First-principles data

compound, symmetry, system, theory, result, lab value
Al2InNAs2, P3m1, -3% (0001) biaxial strain, PBEsol+D3(BJ), "E_strained − E_unstrained 20.34 meV atom⁻¹; average in-plane normal stress (+ tensile, − compressive) -5.585 GPa", -
NiB, P63/mmc, -, HSE06, mean atomic volume 8.4 Å^3/atom, NiB (Cmcm): volume = 8.02 Å³/atom (diffraction)